NbSe2 (P-6m2): theory against experiment

Volume: calculated: r2SCAN+D4 22.71 Å³/atom | measured: 22.24 Å³/atom (diffraction); 21.56 Å³/atom (diffraction)
Lattice constant c: calculated: rVV10 25.43 Å | measured: 25.24 Å (4Ha); 25.19 Å (layered hexagonal); 25.45 Å (diffraction); 25.23 Å (4Ha, 293 K)
Lattice constant a: calculated: rVV10 3.509 Å | measured: 3.44 Å (4Ha)
Band gap: calculated: r2SCAN+D4 0.00 eV | measured: 0 eV (a metal, no gap)
Density: calculated: r2SCAN+D4 6.11 g/cm³ | measured: 6.28 g/cm³ (layered hexagonal)